{"compound": "Ba2ScHO3", "space_group": "P4/nmm, No. 129", "method": "DFT-HSE06", "computed minimum direct band gap [eV]": 5.05}
{"compound": "sodium indate", "space_group": "P63/mmc, No. 194", "method": "DFT-HSE06", "computed minimum direct band gap [eV]": 3.49, "measured": "NaInO2 (R-3m): band gap = 3.85 eV (powder, diffuse reflectance)"}
{"compound": "NH4CdCl3-type rubidium tin iodide", "method": "DFT-HSE06", "computed minimum direct band gap [eV]": 2.68}
{"compound": "K2Na(SCN)3", "space_group": "R3c", "method": "DFT-HSE06", "computed minimum direct band gap [eV]": 5.51}
{"compound": "Rb3NbS4", "space_group": "Pnma, No. 62", "method": "DFT-HSE06", "computed minimum direct band gap [eV]": 3.42}
{"compound": "K3BN2", "space_group": "Pnnm, No. 58", "method": "DFT-HSE06", "computed minimum direct band gap [eV]": 3.07}
{"compound": "CsNbB2O6", "space_group": "Cm, No. 8", "method": "DFT-HSE06", "computed minimum direct band gap [eV]": 5.31, "computed electronic band gap Eg with SOC included [eV]": 4.81}
{"compound": "CsCaBr3", "space_group": "P63/mmc", "method": "DFT-HSE06", "computed minimum direct band gap [eV]": 5.49}
{"compound": "K4Au2O", "space_group": "I4/mmm", "method": "DFT-HSE06", "computed minimum direct band gap [eV]": 1.64}
{"compound": "SbSCl", "space_group": "P4/nmm", "method": "DFT-HSE06", "computed minimum direct band gap [eV]": 0.24}
{"compound": "Li2MnWO6", "space_group": "R3, No. 146", "method": "DFT-r2SCAN", "computed minimum direct band gap [eV]": 2.76}
{"compound": "LiCdSb", "space_group": "F-43m", "method": "DFT-r2SCAN", "computed minimum direct band gap [eV]": 0.75}
{"compound": "HgGaAsS", "space_group": "R3m, No. 160", "method": "DFT-HSE06", "computed minimum direct band gap [eV]": 0.82}
{"compound": "titanium(III) oxyfluoride", "space_group": "Pmn21, No. 31", "method": "DFT-r2SCAN", "computed minimum direct band gap [eV]": 0.43}
{"compound": "BaPdS2", "space_group": "Cmcm, No. 63", "method": "DFT-HSE06", "computed minimum direct band gap [eV]": 1.20}
{"compound": "strontium uranate", "space_group": "Pbcm, No. 57", "method": "DFT-HSE06", "computed minimum direct band gap [eV]": 4.04}
{"compound": "Ti2PoO6", "space_group": "P-31m", "method": "DFT-HSE06", "computed minimum direct band gap [eV]": 2.78}
{"compound": "Sr2UN3Br", "space_group": "P-6m2, No. 187", "method": "DFT-HSE06", "computed minimum direct band gap [eV]": 2.07}
{"compound": "strontium azide", "space_group": "Ccce, No. 68", "method": "DFT-HSE06", "computed minimum direct band gap [eV]": 4.69}
{"compound": "Ga2Se5", "space_group": "P-1, No. 2", "method": "DFT-HSE06", "computed minimum direct band gap [eV]": 2.48}
{"compound": "zinc diarsenide", "space_group": "I4122, No. 98", "method": "DFT-HSE06", "computed minimum direct band gap [eV]": 1.49, "measured": "ZnAs2 (P21/c): band gap = 0.92 eV"}
{"compound": "Rb2TlLuF6", "space_group": "Fm-3m", "method": "DFT-HSE06", "computed minimum direct band gap [eV]": 5.74}
{"compound": "NaBePdBr5", "space_group": "Pm, No. 6", "method": "DFT-HSE06", "computed minimum direct band gap [eV]": 2.47}
{"compound": "PtSbAs", "space_group": "P213, No. 198", "method": "DFT-HSE06", "computed minimum direct band gap [eV]": 0.78, "computed electronic band gap Eg with SOC included [eV]": 0.36}
{"compound": "Ag3Hg2Ga3Se8", "space_group": "P2, No. 3", "method": "DFT-HSE06", "computed minimum direct band gap [eV]": 1.51}
{"compound": "alpha-PbF2", "space_group": "Pnma", "method": "DFT-HSE06", "computed minimum direct band gap [eV]": 5.87, "density ρ [g/cm3]": 8.17, "formation energy ΔEcp relative to the most competing phases [meV/atom]": 17, "measured": "density = 8.445 g/cm³ (orthorhombic); PbF2 (CaF2 type, Fm-3m): band gap = 5.0 eV (approximate)"}
{"compound": "foordite (tin niobate)", "method": "DFT-HSE06", "computed minimum direct band gap [eV]": 2.57}
{"compound": "TlSrI3", "space_group": "R-3", "method": "DFT-HSE06", "computed minimum direct band gap [eV]": 4.09, "computed electronic band gap Eg with SOC included [eV]": 3.72}
{"compound": "Hf5Se2S13", "space_group": "P21/m", "method": "HSE06+D3", "computed minimum direct band gap [eV]": 1.92, "density ρ [g/cm3]": 6.15, "formation energy ΔEcp relative to the most competing phases [meV/atom]": -4}
{"compound": "AcBiO2Se", "space_group": "I4mm, No. 107", "method": "DFT-HSE06", "computed minimum direct band gap [eV]": 2.02}
{"compound": "příbramite (CuSbSe2)", "space_group": "Pnma", "method": "HSE06+D3", "computed minimum direct band gap [eV]": 1.41, "density ρ [g/cm3]": 6.28}
{"compound": "YCd2InS4", "space_group": "P-3m1, No. 164", "method": "DFT-HSE06", "computed minimum direct band gap [eV]": 1.95, "density ρ [g/cm3]": 4.47, "formation energy ΔEcp relative to the most competing phases [meV/atom]": 65}